When C20H18 (C2) is calculated with r2SCAN+D3(BJ), the volume is 9 Å³/atom. Measurements on it find a volume of 9.16 Å³/atom (130 K, diffraction).
When Ga2Te3 (Fddd) is calculated with PET-OMat-S (machine-learned potential), the volume is 30 Å³/atom.
We ran DFT (r2SCAN) on the Zn-Ag compound ZnAg (Fd-3m) and found that its volume is 16 Å³/atom. Experimentally, ZnAg (Pm-3m) has a volume of 15.72 Å³/atom (diffraction).
When MgCdS2 (magnesium cadmium sulfide) (Amm2) is calculated with DFT (r2SCAN), the volume is 25 Å³/atom.
We ran PET-OMat-S (machine-learned potential) on Ti2VIr2CoAl2 (I-4) and found that its volume is 14 Å³/atom.
When N (elemental nitrogen) (P-1) (at 1 GPa) is calculated with rev-vdW-DF2, the volume is 18 Å³/atom.
We ran SevenNet-l3i5+D3(BJ) (machine-learned potential) on Cd2HgZnS4 (Pm) (+3% biaxial strain in the (001) plane) and found that its volume is 24 Å³/atom.
When Ca4Zr4O11 (calcium zirconium oxide) (Amm2) is calculated with MACE-MPA-0 (machine-learned potential), the volume is 14 Å³/atom.
When Ga2Al4N3P3 (Cm) (+2% biaxial strain in the (100) plane) is calculated with PET-OMAD-S (machine-learned potential), the volume is 15 Å³/atom.
We ran MACE-MPA-0 (machine-learned potential) on the Mn-Co compound MnCo3 (P63/mmc) (+1% biaxial strain in the (0001) plane) and found that its volume is 11 Å³/atom.
We ran MACE-MPA-0 (machine-learned potential) on Cd4SnS4Te (R3m) and found that its volume is 23 Å³/atom.
We ran r2SCAN+D3(BJ) on AlPTe2Se2 (P1) and found that its volume is 29 Å³/atom.
When Sb2TeO6 (Cmce) is calculated with MACE-MPA-0+D3(BJ) (machine-learned potential), the volume is 14 Å³/atom.
We ran optB88-vdW on CoSn2 (cobalt distannide) (I4/mcm) (-0.75% uniaxial strain along [001]) and found that its volume is 19 Å³/atom. In the lab, unstrained CoSn2 (I4/mcm) shows a volume of 18.42 Å³/atom (diffraction).
We ran CHGNet 0.3.0 (machine-learned potential) on the Fe-Co compound FeCo7 (Fm-3m) and found that its volume is 11 Å³/atom.
We ran DFT-PBEsol on K2CuC2O6 (Fdd2) (at 6 GPa) and found that its volume is 12 Å³/atom. Experiment gives K2CuC2O6 (Fdd2) at ambient pressure a volume of 14.11 Å³/atom (diffraction).